Computed values

crystal  symmetry  case  theory  remark  result  lab value
TiAl2  -  (001) film, about 12 Å thick, with Ga for the outermost Al  PBE  -  workfunction 4.09 eV  -
In(110)  Im-3m, #229  film thickness 5.4 Å  PBE  -  workfunction 4.01 eV  In (tetragonal, In type, I4/mmm): work function 4.08 eV
MnSe  -  (001) surface slab, thickness ≈ 10 Å, Fe substituted for the outermost Mn  PBEsol  -  DOS within ~0.2 eV of E<sub>F</sub> 1.149 states/eV per atom; spin polarization near E<sub>F</sub> -50.28 %; largest on-site spin moment 3.518 Bohr magnetons  -
α-ZrSi  -  neutral vacant Si site, supercell size: 32 atoms  PBEsol  -  DOS within ~0.4 eV of E<sub>F</sub> 0.448 states/eV per atom  -
HfSiO4  P21/c  -  HSE06@PBE  -  computed band gap 4.98 eV  HfSiO4 (amorphous): band gap 6.0 eV
ilmenite LiNbO<sub>3</sub>  -  -  LDA  -  E<sub>form</sub> -2.88 eV atom⁻¹  LiNbO3 (rhombohedral, R3c): formation enthalpy -1342 kJ/mol (powder, 298 K, oxide melt solution calorimetry with thermochemical cycle)
HfGeO<sub>4</sub>(001)  I4<sub>1</sub>/a, #88  film thickness 7.9 Å  PBE  -  average nearest-neighbor distance 1.858 Å; vertical distance between the film's topmost and bottommost nuclei 7.124 Å; shortest interatomic distance d<sub>min</sub> 1.806 Å  -
Ba<sub>2</sub>GeSi  Amm2, #38  -  PBEsol  -  computed band gap 0.00 eV  -
W2HfMoS4Se4  Pm  sheet, 2 layers  PBE+D3(BJ)  -  computed band gap 0.00 eV  -
CsCl-type CsAu(110)  -  film thickness 9.3 Å  HSE06@PBE  -  computed band gap 1.74 eV  bulk CsAu (Pm-3m): optical gap 2.5 eV (strong excitonic absorption threshold, weaker absorption at lower energies, optical absorption)
WZr<sub>3</sub>Se<sub>8</sub>  Pmm2, #25  -  PBE  -  DOS within ~0.4 eV of E<sub>F</sub> 0.458 states/eV per atom  -
Zr3Ga2  P4/mbm  -  RPBE  -  DOS within ~0.2 eV of E<sub>F</sub> 1.078 states/eV per atom  -
Mg2Zn3O5  R3m  N substituting for O (site 4 of 5), 6.67% N  PBE+D3  -  M<sub>tot</sub> per cell 1 Bohr magnetons; largest on-site spin moment 0.438 Bohr magnetons  -
GaAlN<sub>2</sub>  P3m1, #156  neutral Ga on the Al site (site 2 of 3), supercell size: 48 atoms  PBE  -  mean radial displacement of the defect's first coordination shell (positive outward) 0.050 Å; maximum host-atom displacement 0.062 Å  -
GeSiO<sub>4</sub>(100)  Pmn2<sub>1</sub>, #31  film thickness 8.3 Å  revPBE+D3(BJ)  -  E<sub>vac</sub> − E<sub>CBM</sub> 5.77 eV  -
Ge18SnSi  Cm  -  PW91  doubtful: it includes the strain energy of another functional's geometry  E<sub>form</sub> 0.05 eV atom⁻¹  -
Sn<sub>2</sub>PtS<sub>6</sub>  P-3m1, #164  -  PBE+D3(BJ)  -  cell length a 3.632 Å; c 16.42 Å  -
CdZn<sub>4</sub>Te<sub>5</sub>(100)  I-4m2, #119  film thickness 6.6 Å  PBE  -  ionization energy 5.18 eV  -
Ti<sub>2</sub>Ag(110)  I4/mmm, #139  film thickness 16.1 Å  r2SCAN  -  computed band gap 0.00 eV  -
SnPbGe<sub>2</sub>Si<sub>20</sub>  P1, #1  -  PBEsol  -  density 3.339 g cm⁻³; average nearest-neighbor distance 2.377 Å; cell length a 7.849 Å; unit-cell edge length b 8.775 Å; c 8.788 Å; Sn–neighbour distance averaged over the 4 closest atoms 2.531 Å  -
Mo  Im-3m, #229  substitutional Mn, 1/32 substitution  PET-OMat-S (machine-learned potential)  -  ΔE<sub>sub</sub> 0.49 eV  -
ZnO  I4/mmm, #139  N at the O position, 1-in-16 doping, with -0.8% equibiaxial strain parallel to (001)  PBEsol  -  cell length a 2.998 Å; c 4.300 Å; average distance from the dopant site to its 6 nearest neighbors 2.090 Å; change in cell volume per atom 0.060 %  -
monoclinic AlGaO<sub>3</sub>  -  -  MACE-MPA-0 (machine-learned potential)  -  mixing energy relative to Ga<sub>2</sub>O<sub>3</sub> and Al<sub>2</sub>O<sub>3</sub> in the C2/m structure 19.36 meV per atom  -
IrCoSi4  P4/mmm  (101) surface, 6.4 Å film  r2SCAN  -  DOS within ~0.2 eV of E<sub>F</sub> 0.429 states/eV per atom  -